First-principles data

compound  symmetry  case  method  remark  result  measured
SnGeO4  Cmmm  -  PBE  -  volume 11 Å³ per atom  -
NaPd4Sb2  R-3m  -  SevenNet-0 (machine-learned potential)  -  volume 20 Å³ per atom  -
HfWO5  Pm  -  PBEsol  -  ΔEf -2.7 eV atom⁻¹  -
rhombohedral elemental antimony  R-3m  (0001)-plane biaxial strain: +1.2%  r2SCAN  doubtful: the k-mesh, or the interpolation on it, may be too coarse  average DOS within approximately ±0.2 eV of the Fermi level 0.051 states/eV per atom  -
MgAgAs-type TiPtGe  -  -  rSCAN  -  volume 17 Å³ per atom  -
pyrite-type ruthenium oxide  -  -  PBEsol  -  average DOS within approximately ±0.4 eV of the Fermi level 0.488 states/eV per atom; polycrystalline shear modulus in the Voigt-Reuss-Hill approximation 162.4 GPa; isotropic Young's modulus in the Voigt–Reuss–Hill (VRH) scheme 415.6 GPa; C11 505.4 GPa; C12 218.3 GPa; C44 176.4 GPa  C44 = 144 GPa (cubic Pa-3, Brillouin scattering)
PbClBr  P4/nmm  -  GLLB-SC  -  theoretical electronic band gap 5.0 eV  -
Li2ScAsS4  C2/m  -  MACE-MPA-0 (machine-learned potential)  without LO-TO splitting  highest optical phonon frequency at Γ 322 cm^-1  -
CaMgSeTe  R3m  -  revPBE+D3(BJ)  -  electron band mass 0.41 m_0  -
Nb2CoAl  F-43m  -  MACE-MPA-0 (machine-learned potential)  -  polycrystalline shear modulus in the Voigt-Reuss-Hill approximation 11.85 GPa; isotropic Young's modulus in the Voigt–Reuss–Hill (VRH) scheme 34.67 GPa; C11 194.5 GPa; C12 140.0 GPa; C44 6.26 GPa; Hill-averaged Poisson ratio 0.464  -
SnSi5Ge5C  Pm  -  GFN1-xTB (tight binding)  -  average DOS within approximately ±0.4 eV of the Fermi level 0.148 states/eV per atom  -
SnGeSSe  R3m  -  rSCAN  doubtful: it includes the strain energy of another functional's geometry  ΔEf -0.3 eV atom⁻¹  -
BiSb3Se2Te4  Imm2  -  PBEsol  -  volume 29 Å³ per atom  -
NaCl-type cerium monotelluride  -  (001)-plane biaxial strain: -1.5%  PBEsol  -  volume 29 Å³ per atom  unstrained CeTe (Fm-3m): volume = 31.95 Å³/atom (diffraction)
t-hafnium dioxide  -  under an applied pressure of 6 GPa  LDA  -  softest optical mode frequency at q = 0 (negative if unstable) 116.1 cm^-1  -
zinc-blende InP  F-43m  -2.25% uniaxial strain along [110], other dimensions held  optB88-vdW  -  theoretical electronic band gap 0.3 eV  unstrained InP (cubic (-43m), F-43m): band gap = 1.35 eV
KMgAs  P4/nmm  -  HSE06@PBE  -  theoretical electronic band gap 1.8 eV  -
CaCrO4  I41/amd  -1.5% biaxial strain in the (001) plane  PET-OMat-S (machine-learned potential)  -  total energy per atom referenced to zero strain 2.548 meV atom⁻¹; half-trace of the in-plane stress tensor (compression negative) -1.994 GPa  -
lead scandium tantalum oxide  Amm2  -  SevenNet-l3i5+D3(BJ) (machine-learned potential)  -  polycrystalline shear modulus in the Voigt-Reuss-Hill approximation 48.20 GPa; isotropic Young's modulus in the Voigt–Reuss–Hill (VRH) scheme 126.7 GPa; Hill-averaged Poisson ratio 0.314; longitudinal sound velocity vl (polycrystalline) 4.489 km/s; speed of sound (shear waves, polycrystal) 2.337 km/s; θD from elastic constants 324.2 K  -
Cd3HgS2Se2  Pmm2  -  PBE  doubtful: the gap is so narrow that the bands may be inverted  electron band mass 0.04 m_0  -
Li2AuGe  F-43m  under an applied pressure of 4.5 GPa  PET-OMat-S (machine-learned potential)  -  volume 14 Å³ per atom  Li2AuGe (F-43m) at ambient pressure: volume = 14.68 Å³/atom (diffraction)
indium metal  P6_3/mmc  -  revPBE  doubtful  average Fermi velocity 13.11 10⁵ m/s  -
AlBNSb  Pmm2  -  PBEsol  -  volume 14 Å³ per atom  -
Al2InGa3N3Sb3  P31m  -  LDA  -  ΔEf -0.3 eV atom⁻¹  -